Calculated properties

At the PET-MAD-S 1.6 (machine-learned potential) level, copper monosulfide (P63mc) shows an atomic volume of 17.3 Å³ per atom. Measurements on CuS (P63/mmc) find a volume of 17.01 Å³/atom (diffraction).
According to PBEsol, Ni2WTiSi4 (P2/m) (at 4 GPa) has a computed energy gap of 0.00 eV.
At the PBE level, NbOS (Cmmm) (at 9 GPa) shows a maximum distance from O to its first-shell neighbors of 2.062 Å and a ΔV/V_0 of -4.979 %.
According to PBEsol, a nanosheet of SnMoSe4 has an average nearest-neighbor distance of 2.553 Å, a z_max − z_min of the atomic positions of 3.130 Å, a lattice parameter a of 3.441 Å, a lattice parameter b of 6.823 Å and a Mo-site bond length averaged over the 6 nearest neighbours of 2.531 Å.